{"formula": "BaCuO6I", "sg": "P-31m, #162", "xc": "SevenNet-l3i5 (machine-learned potential)", "polycrystalline transverse sound velocity [km/s]": 1.828, "elastic-constant Debye temperature TD [K]": 243.9}
{"formula": "Ni5TlAs", "sg": "P4/mmm", "xc": "PET-OMat-S (machine-learned potential)", "frequency of the lowest Γ-point optical mode (negative values denote imaginary frequencies) [cm⁻¹]": 83.68}
{"formula": "CuAgHgSnTe4", "sg": "I-4, #82", "case": "(001) biaxial strain, ε = +1.5%", "xc": "r2SCAN", "lattice constant c [Å]": 12.70, "mass per unit volume [g/cm3]": 6.379, "average nearest-neighbor distance [Å]": 2.676, "shortest Te–neighbor distance in the first coordination shell [Å]": 2.583, "d_max from Te to its first coordination shell [Å]": 2.890, "lattice strain perpendicular to the (001) planes [%]": -1.329}
{"formula": "PdO2F5", "sg": "P1", "case": "+2.4% uniaxial strain along [001]", "xc": "rev-vdW-DF2", "calculated bandgap energy [eV]": 0.00}
{"formula": "V2S3Se", "sg": "P3m1", "case": "on the lattice of Cr2S3Se", "xc": "r2SCAN+D3(BJ)", "D(E) averaged from about 0.2 eV below to about 0.2 eV above EF [states/eV per atom]": 0.178, "spin polarization P close to the Fermi level [%]": -38.49, "highest spin moment of any atom [μ_B]": 0.930}
{"formula": "Fe2WCSn", "sg": "P4/mmm, #123", "case": "under biaxial strain of +2% in the (001) plane, other dimensions fixed", "xc": "PBEsol", "remark": "doubtful", "E_MCA (positive: easy axis, negative: easy plane) [meV per atom]": 0.311, "magnetocrystalline anisotropy energy density (positive for an easy axis) [MJ/m³]": 3.779}
{"formula": "C3H4I2O2", "sg": "P21/c, #14", "case": "pressure: 0.5 GPa", "xc": "r2SCAN+D3(BJ)", "calculated min. direct gap [eV]": 2.945}
{"formula": "Li3RhO4", "sg": "I4/mmm, #139", "xc": "MACE-MPA-0 (machine-learned potential)", "remark": "without LO-TO splitting", "highest phonon wavenumber at q = 0 (without LO–TO splitting) [cm⁻¹]": 724}
{"formula": "Ca3SnF2", "sg": "Cmcm, #63", "case": "pressure: 1 GPa", "xc": "AM05", "calculated min. direct gap [eV]": 0.983}
{"formula": "PtPd2Al", "sg": "P4/mmm, #123", "xc": "HSE06", "D(E) averaged from about 0.2 eV below to about 0.2 eV above EF [states/eV per atom]": 0.478, "average Fermi velocity [10⁵ m/s]": 5.816}
{"formula": "TiNb3S6Se2", "sg": "R-3m, #166", "xc": "r2SCAN", "D(E) averaged from about 0.4 eV below to about 0.4 eV above EF [states/eV per atom]": 0.488}
{"formula": "Mo4Al3", "sg": "Fmmm, #69", "xc": "MACE-MPA-0 (machine-learned potential)", "remark": "without LO-TO splitting", "highest phonon wavenumber at q = 0 (without LO–TO splitting) [cm⁻¹]": 288}
{"formula": "Cu2V2Se3S3", "sg": "Pm, #6", "case": "+0.75% [001] uniaxial strain", "xc": "r2SCAN+D3(BJ)", "volume [Å3/atom]": 17.8}
{"formula": "WCl6", "sg": "R-3, #148", "case": "+6.75% shear deformation between [1-100] and [11-20]", "xc": "r2SCAN+D3(BJ)", "calculated min. direct gap [eV]": 1.923}
{"formula": "Ti2FeN", "sg": "P63/mmc", "xc": "r2SCAN", "D(E) averaged from about 0.2 eV below to about 0.2 eV above EF [states/eV per atom]": 0.542, "spin polarization P close to the Fermi level [%]": 0.57, "highest spin moment of any atom [μ_B]": 2.322}
{"formula": "Nb2GeSe2", "sg": "R-3m", "case": "-3.6% uniaxial strain along [1-100]", "xc": "rev-vdW-DF2", "volume [Å3/atom]": 20.3}
{"formula": "SnGe5Pb2", "sg": "Pmm2, #25", "case": "-1.5% [001] uniaxial strain", "xc": "r2SCAN", "D(E) averaged from about 0.2 eV below to about 0.2 eV above EF [states/eV per atom]": 0.113, "strain-induced change in total energy [meV per atom]": 1.120, "σ_uniaxial (tensile > 0) [GPa]": -0.809}
{"formula": "Fe2Ni9As", "sg": "P4/mmm", "xc": "r2SCAN", "D(E) averaged from about 0.4 eV below to about 0.4 eV above EF [states/eV per atom]": 0.669, "spin polarization P close to the Fermi level [%]": -51.56, "highest spin moment of any atom [μ_B]": 3.198}
{"formula": "Zr2CrMnCo2", "sg": "Cmcm, #63", "case": "(100) biaxial strain, ε = +3%", "xc": "HSE06", "remark": "doubtful: it relaxed to a cell whose proportions differ from the given one's by over 8%", "D(E) averaged from about 0.4 eV below to about 0.4 eV above EF [states/eV per atom]": 0.570, "spin polarization P close to the Fermi level [%]": -13.29, "highest spin moment of any atom [μ_B]": 4.022, "strain-induced change in total energy [meV per atom]": 11.76, "direction-averaged in-plane stress σip (positive for tension) [GPa]": 4.209}
{"formula": "reidite (ZrSiO4)", "sg": "I41/a, #88", "xc": "r2SCAN", "remark": "doubtful", "me* [mₑ]": 3.80}
{"formula": "ordered inverse spinel Zn2TiO4", "xc": "HSE06", "volume [Å3/atom]": 10.9, "expt.": "volume 10.81 Å³/atom (diffraction)"}
{"formula": "Nb6MoMn", "sg": "Cmmm, #65", "xc": "MACE-MPA-0 (machine-learned potential)", "volume [Å3/atom]": 17.0}
{"formula": "TiCu2Al", "sg": "Fm-3m, #225", "xc": "HISS", "D(E) averaged from about 0.2 eV below to about 0.2 eV above EF [states/eV per atom]": 0.318, "average Fermi velocity [10⁵ m/s]": 6.746, "Voigt–Reuss–Hill shear modulus [GPa]": 69.80, "Hill-averaged Young's modulus [GPa]": 180.8, "c11 [GPa]": 193.0, "c12 [GPa]": 123.8}
{"formula": "Y12TlSn3", "sg": "P4/mmm", "xc": "r2SCAN-L", "D(E) averaged from about 0.4 eV below to about 0.4 eV above EF [states/eV per atom]": 1.350}